Computed values

Nb2ReTi (P2/m), +1.2% biaxial strain in the (001) plane; GGA-PBEsol (remark: without LO-TO splitting); top zone-centre optical mode: 256 cm⁻¹
rutile magnesium fluoride (P4_2/mnm), -4.5% uniaxial strain along [100], other dimensions held; GGA-PBEsol (remark: without LO-TO splitting); top zone-centre optical mode: 542 cm⁻¹; vs measured: unstrained MgF2 (P42/mnm): highest zone-centre phonon = 515 cm⁻¹ (polarized Raman scattering at room temperature)